[HSE12] MgLa3AlS7 (P63): calculated widest band gap in the vicinity of the Fermi level = 3.662 eV, calculated energy gap between occupied and unoccupied states = 3.662 eV
[PBEsol] Au₅Sb₃ (Pmm2, orthorhombic), P dopant on a Sb site (PSb) (site 1 of 3), 1 of 12 replaced (remark: doubtful): mean density of states in a window of roughly ±0.4 eV centred on EF = 0.342 states/eV per atom
[PBEsol] Fe3CoNi (P4mm), (110) surface, 6.9 Å film: net spin moment = 2.06 μB per atom
[r2SCAN] AlMo₆Ti (C2/m, monoclinic), neutral C interstitial defect (Cᵢ), 24 atoms per supercell: mean density of states in a window of roughly ±0.4 eV centred on EF = 0.618 states/eV per atom
[WC] Ti (P6/mmm): mean density of states in a window of roughly ±0.4 eV centred on EF = 1.200 states/eV per atom
[PBEsol] 1T-titanium(IV) telluride (P-3m1, trigonal), atomically thin sheet, number of layers: 3: mean density of states in a window of roughly ±0.2 eV centred on EF = 0.482 states/eV per atom
[PBEsol] SrBeAsH (P3m1): me* = 0.71 m_0
[HSE06] perovskite cadmium metastannate, Bi dopant on a Cd site (BiCd), 1 of 8 replaced: calculated widest band gap in the vicinity of the Fermi level = 2.091 eV, calculated energy gap between occupied and unoccupied states = 0.000 eV [lab value: undoped CdSnO3 (Pnma): band gap 3.0 eV (powder)]
[r2SCAN] ScIrGa (P-62m): length of lattice vector a = 6.935 Å, cell length c = 3.671 Å, ρ = 9.998 g/cc, average nearest-neighbor distance = 2.653 Å, shortest interatomic distance d_min = 2.567 Å
[HSEsol] Zn₂CdMg₂S₅ (I-4m2, tetragonal), (100) face, slab thickness = 3.9 Å: calculated smallest valence-to-conduction band gap at the same k-point = 3.648 eV
[r²SCAN50] ZrHg₃Se₂Cl₆ (P2₁/c, monoclinic), neutral Hg vacancy (VHg) (site 1 of 2), 24 atoms per supercell: calculated energy gap between occupied and unoccupied states = 4.846 eV, total spin moment per cell = 2 μB, maximum local spin moment = 0.669 μB
[BLYP] PbGaV₄ (P4/mmm, tetragonal): calculated band-gap energy = 0.00 eV
[LDA] Co₂Fe₇ (P-3m1, trigonal), (10-10) face, slab thickness = 3.4 Å (remark: doubtful: it includes the strain energy of another functional's geometry): surface energy σ = 3.89 J/m^2
[r²SCAN+D3(BJ)] HfZrS2Se2 (Pm) (remark: doubtful): me* = 0.62 m_0
[PET-MAD-S 1.6+D3(BJ) (machine-learned potential)] Hg₆S₂Se₃Te (P-4m2, tetragonal), neutral Hg vacancy (VHg) (site 2 of 3), supercell size: 24 atoms, reference: pure elements: E_f = 0.93 eV
[HSE06] ScCuGe (P-62m), (10-10) surface, 5.6 Å film: mean density of states in a window of roughly ±0.2 eV centred on EF = 0.273 states/eV per atom
[r2SCAN] wurtzite GaP (P63mc), Re substituting for Ga, 25% Re: calculated energy gap between occupied and unoccupied states = 0.000 eV
[OFR2] Zr₄Si₄Te₂SeS (I4mm, tetragonal): enthalpy of mixing ΔH_mix from the P4mm end members Zr₂Si₂TeSe and Zr₂Si₂TeS = 2.459 meV/atom
[HSE12s] Al₂AgV (P4/mmm, tetragonal), (110) face, slab thickness = 3.9 Å (remark: doubtful): E_vac − EF = 4.07 eV
[PBEsol] MnCo2Ge (P4/mmm): mean density of states in a window of roughly ±0.4 eV centred on EF = 0.478 states/eV per atom, electron spin polarization in an energy window around EF = 48.45 %, maximum local spin moment = 2.969 μB [lab value: MnCo2Ge (Fm-3m): ordered moment 3.25 μB (for Mn, XMCD)]
[MACE-MPA-0+D3(BJ) (machine-learned potential)] Bi2Sb4SeTe8 (P3m1), neutral Bi-on-Te antisite (site 3 of 8), 45-atom cell, from the pure elements: E_f = 0.88 eV
[PBEsol] Hg₂Mg₂TeSe₃ (Pm, monoclinic): Hill-averaged shear modulus GH = 13.81 GPa, Hill-averaged Young's modulus = 37.57 GPa, highest Γ-point phonon frequency of the simulation cell = 286.2 cm-1, enthalpy of mixing ΔH_mix from the Pmn21 end members MgHgTe₂ and MgHgSe₂ = 26.37 meV/atom, Poisson's ratio from the Hill-averaged bulk and shear moduli = 0.361, longitudinal wave velocity of the polycrystalline aggregate = 3.303 km s⁻¹
[LDA] Al₃MnY₃SiGe (P-6, hexagonal): net spin moment = 0.17 μB per atom
[HSE06] CuBaSe₂, (001)-oriented slab, ~9 Å thick, indexed on the ordered crystal's axes, outermost Se replaced by S: mean density of states in a window of roughly ±0.2 eV centred on EF = 0.184 states/eV per atom
[PBEsol] CrNaRb₂Cl₆ (Fm-3m, cubic), Ti dopant on a Cr site (TiCr), 1 of 4 replaced: length of lattice vector a = 10.09 Å, mean dopant–neighbour distance over the 6 closest atoms = 2.379 Å, relative change in volume per atom = 1.061 %
[HSE06] WAs₂ (tungsten diarsenide) (C2/m, monoclinic), Re dopant on a W site (ReW), 1 of 12 replaced: mean density of states in a window of roughly ±0.4 eV centred on EF = 0.233 states/eV per atom
[MACE-MPA-0 (machine-learned potential)] Ba₂As (Fm-3m, cubic), neutral As vacancy (VAs), As-rich environment, 24 atoms per supercell: E_f = 3.34 eV
[PBEsol] AgRb₂AsS₄ (P-1, triclinic), P dopant on a S site (PS) (site 3 of 4), 1 of 16 replaced: total spin moment per cell = 1 μB, maximum local spin moment = 0.274 μB
[r2SCAN] RhCoAs₂ (P2₁/m, monoclinic), (010) face, slab thickness = 7.0 Å: average nearest-neighbor distance = 2.321 Å, extent of the slab's atomic coordinates along the surface normal = 5.966 Å, shortest interatomic distance d_min = 2.231 Å
[SG4] CdZnCu₄Ge₂Te₈ (C2, monoclinic): ΔHf = -0.10 eV/atom
[HSE06] Ni₃PtLa₂As₄ (C222, orthorhombic): mean density of states in a window of roughly ±0.4 eV centred on EF = 0.342 states/eV per atom
[rev-vdW-DF2] HfCu₂S₃ (P2₁/m, monoclinic), (100) face, slab thickness = 18.1 Å: calculated smallest valence-to-conduction band gap at the same k-point = 0.544 eV